Simulation summary

HSE12 gives a W dopant on a Ti site (WTi) in TiNb2Ga4 [I4/mmm, No. 139] (substituted fraction x = 1/4) a density of electronic states g(E) within roughly 0.4 eV on either side of the Fermi level of 0.310 states/eV per atom.
PBEsol+SOC gives L12 Ni3Fe [Pm-3m] a calculated E_g of 0.00 eV.
r²SCAN gives Zr4Ti2Ge3 [Amm2, No. 38] a volumetric mass density of 6.496 g/cm3, an average nearest-neighbor distance ⟨d_NN⟩ of 2.756 Å, an a of 3.701 Å, a lattice parameter b of 12.71 Å, a c lattice constant of 7.375 Å and a mean Zr–neighbor distance (11 nearest neighbors) of 3.024 Å.
HSE06 predicts that a Se dopant on a Cl site (SeCl) in SrH12O6Cl2 [P321, No. 150] (substituted fraction x = 1/4) has an a of 8.097 Å, a c lattice constant of 4.185 Å, a mean dopant-site bond length (CN = 6) of 2.374 Å and a relative change in volume per atom of 2.476 %.
PBEsol+DMFT predicts that the (001) surface of Zr2NiCu [P21/m] (5.9 Å film) has a largest lasting magnetic moment of any d shell in the paramagnetic regime of 0.051 μ_B, a largest instantaneous d-electron local moment of 1.029 μ_B and a quasiparticle mass renormalisation of 1.056.
GGA-PBEsol predicts that KCuTe [P63/mmc, No. 194] has a V/N of 27.9 Å³ per atom. Measurements on KCuTe (P63/mmc) find a volume of 28.57 Å³/atom (diffraction).
r²SCAN gives a Co dopant on a Cu site (CoCu) in Cu2Al3 [P-3m1, No. 164] (substituted fraction x = 1/12) an a of 4.104 Å, a c lattice constant of 4.936 Å, a mean dopant-site bond length (CN = 11) of 2.546 Å and a relative change in volume per atom of -0.903 %.
PET-OMat-S (machine-learned potential) gives Sc3Ni3Li2ZnAl3 [Imm2, No. 44] a Hill shear modulus of 43.85 GPa, a Hill Young's modulus E_H of 113.7 GPa, a Γ-point frequency of the computational cell's topmost phonon branch of 427.8 cm^-1, an alloy formation enthalpy from the F-43m parent compounds ScNiZnAl and ScNiLiAl of -10.26 meV per atom, a Hill-averaged Poisson ratio of 0.297 and a longitudinal acoustic velocity (polycrystalline average) of 5.868 km s⁻¹.
GGA-PBEsol gives a neutral Cu interstitial defect (Cu(i)) in BaAg2IrF8 [P2/m, No. 10] (supercell of 36 atoms) a density of electronic states g(E) within roughly 0.4 eV on either side of the Fermi level of 0.446 states/eV per atom, a spin polarisation of the electronic states near the Fermi level of -30.87 %, a cell spin magnetic moment of 1.995 μ_B and a largest local magnetic moment (spin contribution) of 0.384 μ_B.
r²SCAN+SOC predicts that a Ge dopant on a Sn site (GeSn) in Nb6FeSn2 [P31m, No. 157] (substituted fraction x = 1/6) has a density of electronic states g(E) within roughly 0.4 eV on either side of the Fermi level of 0.674 states/eV per atom.
rVV10 gives MnRuSe2 [P-4m2, No. 115] an a of 3.823 Å, a c lattice constant of 5.675 Å, a volumetric mass density of 6.284 g/cm3, an average nearest-neighbor distance ⟨d_NN⟩ of 2.468 Å and a mean interlayer distance of 5.675 Å.
mBEEF gives PbCd4S3Se2 [C2/m, No. 12] a calculated largest gap near E_F of 0.750 eV and a calculated energy gap between occupied and unoccupied states of 0.750 eV.
PET-OMat-S (machine-learned potential) predicts that HfTa2WC4 [Cm, No. 8] has a V/N of 11.3 Å³ per atom.
GGA-PBEsol predicts that BaSr2Hf3O9 [P4/mmm, No. 123] has a calculated largest gap near E_F of 3.644 eV and a calculated energy gap between occupied and unoccupied states of 3.644 eV.
r²SCAN predicts that a neutral W vacancy in WMo7 [R-3m] (32-atom cell, Mo-rich) has a defect formation enthalpy ΔH_f of 3.14 eV.
N12 gives a neutral U vacancy (VU) in Cs2UO2Cl4 [C2/m, No. 12] (36-atom cell, μ_i = μ_i(pure element)) (remark: doubtful: it includes the strain energy of another functional's geometry) a defect formation enthalpy ΔH_f of 14.40 eV.
r²SCAN+SOC predicts that Ag2GeS2Te [Imm2, No. 44] (remark: doubtful: it includes the strain energy of another functional's geometry) has a formation energy of -0.24 eV/atom.
HSE06 gives the (010) CoCu7 surface [P21/m, No. 11] (3.7 Å slab) (remark: doubtful: the result may have an error that comes from the set-up or the analysis) a largest local magnetic moment (spin contribution) of 2.188 μ_B.
GGA-PBEsol gives CsUAuTe3 [Cmcm, No. 63] a calculated E_g of 0.00 eV.
HSE06 predicts that the (101) Fe5PtPd4 surface [P4/mmm, No. 123] (10.6 Å slab) (remark: doubtful: the k-mesh, or the interpolation on it, may be too coarse) has a work function φ of 4.26 eV.
LC-ωPBE predicts that rock-salt MgSe [Fm-3m, No. 225] has a calculated largest gap near E_F of 7.830 eV and a calculated energy gap between occupied and unoccupied states of 7.830 eV. Experiment gives MgSe (zinc blende, F-43m) a band gap of 4.05 eV (300 K).
HSE06 predicts that the (010) alpha-OsP4 surface (18.7 Å slab) has an ionization potential of 5.78 eV.
optPBE-vdW gives ordered In0.75Al0.25As0.5Sb0.5 [Pm, No. 6] a calculated energy gap between occupied and unoccupied states of 0.000 eV.
r²SCAN gives the (100) AgInGeO4 surface [I-4, No. 82] (10.8 Å slab) an ionization potential of 7.34 eV.